Simulation summary

crystal  symmetry  case  theory  remark  result  measured
TiSOCl6  P-1  -  rev-vdW-DF2  -  harmonic average of the effective mass of holes over crystal directions 2.472 m0  -
ScRu2Co  P4/mmm  -  PBEsol+DMFT  -  maximum dynamically screened moment of a d shell in the paramagnetic state 0.539 μ_B; instantaneous d-shell moment (maximum over sites) 1.544 μ_B; quasiparticle mass enhancement factor m*/m$_b$ 1.509  -
InSn$_2$Te$_4$  P2/m  -  r2SCAN  -  average DOS within approximately ±0.2 eV of the Fermi level 0.349 states/eV per atom; G$_{Hill}$ 19.78 GPa; VRH Young's modulus 49.92 GPa; Poisson's ratio (Voigt–Reuss–Hill average) 0.262; polycrystalline longitudinal sound velocity 3.146 km/s; v$_t$ (polycrystal) 1.787 km/s  -
V$_3$BaO$_8$  C2/m  -1% biaxial strain in the (001) plane  BEEF-vdW  -  net magnetization 0.1 μB/atom  -
Bi$_2$RuKO$_6$  R3  -  PBEsol  -  net magnetization 0.1 μB/atom  -
MgBi2O6  Cmmm  -  HSE12  -  calculated VBM–CBM gap 0.7 eV  MgBi2O6 (P42/mnm): optical gap = 1.8 eV (at an unstated temperature, on a degenerate n-type polycrystal)
Ti$_2$HfSSe$_5$  P3m1  -  r2SCAN+rVV10  -  unit cell dimension a 3.602 Å; cell length c 18.17 Å; ρ 5.704 g/cm³; average nearest-neighbor distance 2.564 Å  -
RuPu  Pm$\bar{3}$m  -  AM05  doubtful  average DOS within approximately ±0.2 eV of the Fermi level 2.480 states/eV per atom; average Fermi velocity 1.650 10⁵ m/s; spin polarization near the Fermi level 79.84 %; maximum atom-resolved spin moment 4.698 μ_B  -
indium(I) bromide  Cmcm  -4.5% biaxial strain in the (010) plane  PET-OMAD-S+D3(BJ) (machine-learned potential)  without LO-TO splitting  highest-frequency Γ mode without LO–TO splitting 104 1/cm  -
Sn$_3$TiSSe$_7$  P3m1  -  PET-MAD-S 1.6+D3(BJ) (machine-learned potential)  -  G$_{Hill}$ 20.16 GPa; VRH Young's modulus 51.24 GPa; elastic constant C$_{11}$ 112.8 GPa; elastic constant C$_{12}$ 35.87 GPa; elastic constant C$_{13}$ 13.45 GPa; elastic constant C$_{33}$ 38.47 GPa  -
Ta$_3$Zr$_3$Si$_4$  Amm2  -  PET-OMat-S (machine-learned potential)  -  lowest zone-center optical phonon frequency (negative if imaginary) 93.34 1/cm  -
Mg2GdAg  I4/mmm  at 1.5 GPa  r2SCAN  -  atomic volume 21 Å³/atom  -
Cu$_{11}$Co  C2/m  -  r2SCAN  -  compression modulus 162 GPa  -
Ag$_4$Au$_4$Ge  I4/mmm  -  r2SCAN  -  unit cell dimension a 8.886 Å; cell length c 3.976 Å; ρ 13.67 g/cm³; average nearest-neighbor distance 2.876 Å  -
ordered Y$_2$S$_{0.5}$Te$_{2.5}$  C2/m  -  r2SCAN  -  calculated VBM–CBM gap 0.0 eV  -
Sn$_2$Cd$_2$STe$_3$  Pmmm  -  AM05  -  formation energy per atom -0.3 eV atom⁻¹  -
AgSnTlS3  Cmcm  +0.8% biaxial strain in the (001) plane  PBEsol  -  atomic volume 23 Å³/atom  -
V2MoSi  Ama2  -  SevenNet-0 (machine-learned potential)  -  formation energy per atom -0.5 eV atom⁻¹  -
gamma′-Co$_3$Ta  -  +3% uniaxial strain along [111]  LDA  -  average DOS within approximately ±0.2 eV of the Fermi level 1.019 states/eV per atom; average Fermi velocity 2.515 10⁵ m/s; elastic strain energy 14.55 meV per atom; uniaxial normal stress (compression negative) 13.63 GPa  -
Ag$_6$GeSO$_8$  I4$_1$/amd  +1.5% shear strain between [100] and [001]  SCAN+rVV10  doubtful: the cell isn't fully relaxed  calculated VBM–CBM gap 0.0 eV  -
Tl$_2$BeGeTe$_4$  Fmm2  -  vdW-DF2  doubtful: it includes the strain energy of another functional's geometry  formation energy per atom -0.2 eV atom⁻¹  -
In2GaYN4  Amm2  -  PBEsol  doubtful: the gap is so narrow that the bands may be inverted  harmonic average of the effective mass of holes over crystal directions 1.096 m0  -
AuNa$_5$As$_2$  R$\bar{3}$m  -  PBEsol  doubtful  orientationally averaged electronic relative permittivity ε$_r$,∞ 9.463; polarization-averaged long-wavelength refractive index 3.076  -
ordered Ta$_{0.5}$Nb$_{0.5}$Mo  Pmmm  -1% biaxial strain in the (010) plane  MACE-MPA-0 (machine-learned potential)  -  elastic strain energy 3.468 meV per atom; mean in-plane stress σ$_∥$ (positive = tensile) -3.379 GPa  -
alpha-magnesium pyrophosphate  P2$_1$/c  -  r2SCAN+D3(BJ)-ATM  doubtful: it includes the strain energy of another functional's geometry  formation energy per atom -2.8 eV atom⁻¹  -
perovskite lanthanum titanium trioxide  Pnma  -1.6% uniaxial strain along [001]  r2SCAN  -  atomic volume 12 Å³/atom  unstrained LaTiO3 (Pnma): volume = 12.52 Å³/atom (diffraction)
PbHg2MgTe4  R3m  -  r2SCAN  -  formation energy per atom -0.4 eV atom⁻¹  -
Ni$_4$Rh  I4/mmm  -1% biaxial strain in the (001) plane  PBEsol  -  average DOS within approximately ±0.2 eV of the Fermi level 1.602 states/eV per atom; spin polarization near the Fermi level -53.39 %; maximum atom-resolved spin moment 0.663 μ_B; μ$_{orb}$ of the most magnetic element 0.049 μ_B; elastic strain energy 2.085 meV per atom; mean in-plane stress σ$_∥$ (positive = tensile) -3.028 GPa  -
Mn$_3$Na$_2$Cl$_8$  R$\bar{3}$m  spins 120° order  PBEsol  -  maximum atom-resolved spin moment 4.303 μ_B; energy difference ΔE with respect to the FM-initialised solution -14.98 meV per Mn atom  -
tetrafluoroethylene  P2$_1$/c  at 6 GPa  rev-vdW-DF2  -  calculated E$_g$ (direct) 5.082 eV  -
Rh2Pd  P-3m1  -  PBEsol+SOC  -  average DOS within approximately ±0.2 eV of the Fermi level 1.623 states/eV per atom  -
Co$_7$Fe  Fm$\bar{3}$m  -  WC  -  average DOS within approximately ±0.2 eV of the Fermi level 1.058 states/eV per atom; spin polarization near the Fermi level -66.62 %; maximum atom-resolved spin moment 2.489 μ_B; magnetocrystalline anisotropy per atom (positive favours an easy axis over an easy plane) 0.000 meV per atom; volumetric magnetocrystalline anisotropy K$_{mc}$ (positive for easy axis, negative for easy plane) 0.000 MJ/m³; μ$_{orb}$ of the most magnetic element 0.064 μ_B  -